Compound	Symmetry	System	Theory	Theoretical lowest direct bandgap [eV]	lab value
tetragonal RbCuTe	P4/nmm	ε_biax = +0.5% in the (001) plane	HSE	1.202	-
MoSeTe	-	ultrathin sheet	revPBE	1.181	-
CaGa2ZrO6	I-42m	at 5 GPa	GGA-PBEsol	2.776	-
GaSc3O6	R3	-	GGA-PBEsol	4.427	-
Hf2TiS6	-	ultrathin sheet, isotropic in-plane strain of +1%	LDA	0.526	-
vacancy-ordered double perovskite Cs2PtCl6	Fm-3m	-	GW (G0W0@PBE)	4.368	optical gap 2.16 eV (powder)
willemite-II Si3N4	I-43d	+1.12% shear, axes [001] and [110]	LDA	4.026	unstrained Si3N4 (Fd-3m): band gap 5.05 eV
cubic Sr2AlBiO6	Fm-3m	at the lattice parameters of Sr2AlTaO6	HSE	2.099	-
monoclinic InGaAl6N8	C2/m	-	HSE06@PBE	4.421	-
tetragonal YInF6	P4/mmm	ε_biax = -1.5% in the (110) plane	HSE06@PBE	7.326	-
cubic CsO4Cl	-	(001) in-plane biaxial strain of +2.4%, no out-of-plane cell relaxation	GLLB-SC	9.843	-
tetragonal Ge5HfN8	I-4	-	HSE06@PBE	2.965	-